Simulation summary

Within revPBE, Ca2SeSO6 [Pmn21] (remark: doubtful: it includes the strain energy of another functional's geometry) is found to have an energy of mixing ΔE_mix (reference states: CaSeO₃ and CaSO₃, both in space group Pnma) of 6.269 meV atom⁻¹.
Within PBEsol+SOC, a freestanding sheet of ordered Al₁.₅Ga₀.₅PBr (remark: doubtful) is found to have a work function φ of 4.68 eV.
Within PBEsol, a PdNiSn₂(100) slab [Pmn2₁] (t_film = 7.7 Å) is found to have a D(E) averaged from about 0.2 eV below to about 0.2 eV above EF of 0.496 states/eV per atom.
Within PBEsol, Co2InSb [P21] is found to have a formation energy from the elements of 0.06 eV per atom.
Within PBEsol, a Ga₂AlN₃(010) slab [Imm2] (t_film = 14.2 Å) is found to have an electron affinity of 3.82 eV.
Within PBE, an ordered In₀.₄Ga₀.₆As(100) slab [I4̄m2] (t_film = 8.2 Å) is found to have an electron affinity of 3.76 eV.
Within PBE+D3(BJ), BiInSb₂Te₆ [Cm] is found to have an average interlayer distance d of 9.921 angstrom.
a RhPtPb₄(110) slab [Cmme] (t_film = 10.1 Å) was studied in PBE, where its work function φ equals 3.98 eV.
Within PBE0@PBE, ordered GeS₀.₅Se₀.₅ [P2₁/m] is found to have a calculated lowest direct bandgap of 2.197 eV. Measurements on GeS0.5Se0.5 (alloy, Pnma) find a smallest direct gap of 1.38 eV (polarised absorption and photoreflectance).
Within PBEsol, a neutral Ge-on-Sn antisite (GeSn) in Si₃Ge₂Sn [P3m1] (24-atom supercell, referenced to the pure elements) is found to have a defect formation enthalpy ΔHf of -0.32 eV.
A (11-20) film of In2PSb (about 9 Å thick ({110} on the underlying cubic axes)) was studied in rVV10, where its electron affinity equals 4.09 eV.
a beta-gallium sesquioxide(100) slab [C2/m] (t_film = 17.7 Å) was studied in PBE, where its ionization potential equals 6.94 eV.
A neutral Se monovacancy (VSe) (next to 3 Cr) in MoCrS₂Se₂ [P3m1] (cell size N_atoms = 24) was studied in rev-vdW-DF2 (remark: doubtful: the moment doesn't fit the electron count, so bands are partly filled on this k-mesh), where its net magnetic moment of the simulation cell (spin only) equals 3.25 μ_B and its maximum local spin moment equals 1.477 μ_B.
ordered Hf₁.₅Ti₀.₅CN [P4mm] was studied in PET-OMAD-S (machine-learned potential) (remark: without LO-TO splitting), where its highest-frequency Γ mode without LO–TO splitting equals 633 cm-1.
Within WC, a neutral F monovacancy (VF) in α-gallium(III) fluoride (cell size N_atoms = 32) (remark: doubtful) is found to have a net magnetic moment of the simulation cell (spin only) of 0.481 μ_B and a maximum local spin moment of 0.136 μ_B.
Within revPBE+D3, a (110) film of Si2N2O (about 14 Å thick) is found to have an electron affinity of 2.72 eV.
Within r²SCAN, a HfSnO₄(100) slab [Cmmm] (t_film = 10.1 Å) is found to have an ionization potential of 7.54 eV.
Within PBEsol, an YAlN₂(112̄0) slab [P3m1] (t_film = 5.2 Å) is found to have an E_surf of 1.13 J/m2.
A freestanding sheet of ordered W₀.₅Mo₀.₅SSe [Cm] (3L) was studied in r2SCAN+D3(BJ), where its cleaving energy equals 0.47 J/m2.
Within LDA, the (11-20) surface of NiAs-type NiTe [P63/mmc] (4.0 Å film) is found to have a calculated band gap of 0.00 eV.
A slab model of the (111) surface of Ir (iridium) (approximately 11 Å thick, with Pd on the outermost Ir sites) was studied in PBEsol, where its mean distance to the closest neighbouring atom equals 2.683 angstrom, its out-of-plane distance between the outermost atoms equals 8.826 angstrom and its nearest-neighbor distance between a substituted site and the rest of the film equals 2.742 angstrom.
a ZrGeTe(100) slab [P4/nmm] (t_film = 7.8 Å) was studied in PBEsol, where its E_surf equals 1.33 J/m2.
Sb substituting for Si in Mg2GeSiN4 [Pc] (1 in 4) was studied in PBE, where its lattice parameter a equals 5.192 angstrom, its unit-cell parameter b equals 6.602 angstrom, its length of lattice vector c equals 5.571 angstrom, its average nearest-neighbor distance at the 4-coordinate dopant site equals 2.101 angstrom and its per-atom volume change ΔV/V0 equals 4.414 %.
Within PBE, a neutral Te-on-Se antisite (TeSe) in ordered Zn₀.₅Hg₀.₅Se₀.₅Te₀.₅ [R3m] (28-atom supercell, referenced to the pure elements) is found to have a defect formation enthalpy ΔHf of 0.13 eV.
Within PBE, a MnP-type nickel monogermanide(010) slab (t_film = 3.5 Å) is found to have a D(E) averaged from about 0.4 eV below to about 0.4 eV above EF of 0.667 states/eV per atom.
Sn substituting for Ti in TiMoN2 [P-6m2] (1 in 9) was studied in PBEsol, where its lattice parameter a equals 2.875 angstrom, its length of lattice vector c equals 5.468 angstrom, its average nearest-neighbor distance at the 6-coordinate dopant site equals 2.301 angstrom and its per-atom volume change ΔV/V0 equals 2.676 %.
A freestanding sheet of ordered In₀.₅Ga₀.₅Se [P3m1] (2L) was studied in HSE06+D3(BJ), where its electron affinity equals 4.27 eV.
Cs₃BiSbBr₉ [P3m1] was studied in PBEsol, where its me* equals 0.36 m_0.
Within PBEsol, AgAuIn₂O₄ [P6̄m2] is found to have a VRH shear modulus G of 32.39 GPa, an E_Hill of 89.66 GPa, an elastic stiffness c11 of 169.6 GPa, an elastic stiffness c12 of 78.12 GPa, an elastic stiffness c13 of 101.3 GPa and an elastic stiffness c33 of 324.7 GPa.
A freestanding sheet of Mo₃TeSe₅ was studied in WC (remark: doubtful), where its ionization potential equals 5.11 eV.
a MnCoPd₂(110) slab [Pmmm] (t_film = 8.9 Å) was studied in PBE, where its work function φ equals 4.72 eV.
SnSeS [Imma] was studied in HSE06@PBE, where its calculated band gap equals 1.05 eV. In the lab, SnSeS (alloy, P-3m1) shows a band gap of 1.59 eV (nanostructure, diffuse reflectance).